Simulation summary

crystal & symmetry & system & method & remark & result & expt. \\
\hline
BN & P-6m2 & - & PBEsol & - & mass per unit volume 3.555 g/cc; avg. NN distance r_NN 1.801 angstrom; cell parameter a 2.456 angstrom; cell parameter along the c axis 2.219 angstrom; closest interatomic contact involving boron 1.801 angstrom & BN (phase not stated): density = 2.27 g/cm³ (ceramic) \\
Ta3VSe16I2 & F222 & - & PET-OMat-S (machine-learned potential) & - & cell volume per atom 28.2 Å3/atom & - \\
β-tin elemental silicon & - & - & LDA & - & cell volume per atom 14.8 Å3/atom & Si (Fd-3m): volume = 20.02 Å³/atom (298 K, diffraction) \\
wurtzite gallium(III) phosphide & P6_3mc & -0.5% biaxial strain in the (0001) plane & PBE+D4 & - & theoretical E_g (direct) 1.490 eV & GaP (P63mc): band gap = 2.19 eV (nanostructure, film, 10 K, photoluminescence excitation) \\
titanic chloride & P2/c & - & PBE & - & theoretical E_g 2.35 eV & - \\
HfZrGeTiO8 & I-4 & on the lattice of HfZrGeSiO8 & RPBE & - & theoretical E_g 3.28 eV & - \\
indium aluminum antimonide (InAl2Sb3) & P3m1 & - & WC & - & theoretical E_g 0.66 eV & - \\
LaCrAsS & P4/nmm & - & PBEsol & - & cell volume per atom 21.8 Å3/atom & - \\
hcp tantalum metal & - & - & PET-OMAD-S (machine-learned potential) & - & total energy with respect to the body-centered cubic phase 269.2 meV/atom & - \\
half-Heusler LiMgBi & - & - & GW (G0W0 from PBE) & - & theoretical E_g (direct) 1.412 eV & band gap = 0.4 eV (antifluorite type) \\
In4As3P & P-43m & - & LDA & doubtful; without LO-TO splitting & maximum zone-center phonon frequency (no LO-TO splitting) 302 cm-1 & - \\
Pb4GeSe3Te2 & Cm & - & PET-OMAD-S (machine-learned potential) & - & lowest zone-centre optic mode frequency (negative when imaginary) 23.07 cm-1 & - \\
magnesium cadmium zinc oxide (Mg2CdZnO4) & P4/mmm & - & PBE & doubtful: the gap is so narrow that the bands may be inverted & hole effective mass (harmonic mean over directions) 0.624 m₀ & - \\
GeC5 & P3m1 & -1.2% biaxial strain in the (0001) plane & GFN1-xTB (tight binding) & - & theoretical E_g (direct) 1.266 eV & - \\
In2Al2P3Sb & Amm2 & Ima2 order & r2SCAN & doubtful: it includes the strain energy of another functional's geometry & total energy with respect to the Cmm2-ordered phase 8.915 meV/atom & - \\
Ba2TiSnO6 & P4/mmm & - & MACE-MPA-0 (machine-learned potential) & - & compression modulus 145 GPa & - \\